Calculated properties

1. trigonal ZnSiN2 (zinc silicon nitride) (#156): PBE+D3 volume 10.6 Å³/atom
2. trigonal Ba3SiS (#156), at 2 GPa: HSEsol computed band gap 0.79 eV
3. rock-salt lithium bromide, +3.6% shear strain between [001] and [110]: DFT-r2SCAN energy relative to the unstrained cell 1.768 meV/atom, shear stress 0.766 GPa
4. monoclinic Si8C7Ge (#6), +1% biaxial strain in the (100) plane: PET-OMat-S (machine-learned potential) energy relative to the unstrained cell 2.818 meV/atom, mean in-plane stress, positive in tension 3.837 GPa
5. orthorhombic Al3B5C (#38): DFT-PBE lattice constant a 3.499 Å, lattice constant b 2.930 Å, lattice constant c 15.26 Å, density 3.121 g/cm³, mean distance to the nearest neighbour 1.914 Å
6. YAlO3 (R3m): DFT-PBEsol energy of formation -3.32 eV/atom; vs experimental value: YAlO3 (perovskite, Pnma): formation enthalpy -1813.4 kJ/mol (298 K)
7. shandite Co3Sn2S2: DFT (LDA) density of states within about 0.2 eV of the Fermi level 0.615 states/eV per atom, spin polarisation near the Fermi level 16.52 %, largest spin moment on one atom 0.242 μB; vs experimental value: ordered moment 0.28 μB (rhombohedral shandite, single crystal, for Co, 8 K, elastic neutron scattering)
8. cubic Hf2CN (#227): DFT-PBEsol density of states within about 0.4 eV of the Fermi level 0.222 states/eV per atom, energy relative to the R-3m order 0.226 meV/atom
9. cubic Ru3Rh (#221), +3% biaxial strain in the (110) plane: DFT-r2SCAN computed band gap 0.00 eV
10. orthorhombic NbW3C4 (#44), +3% biaxial strain in the (100) plane: MACE-MPA-0 (machine-learned potential) energy relative to the unstrained cell 47.67 meV/atom, mean in-plane stress, positive in tension 23.23 GPa
11. rhombohedral GeSn3C6 (#160): DFT (LDA) volume 12.4 Å³/atom
12. orthorhombic TaW (#67): PW91 density of states within about 0.2 eV of the Fermi level 0.704 states/eV per atom, mean Fermi velocity 5.755 10⁵ m/s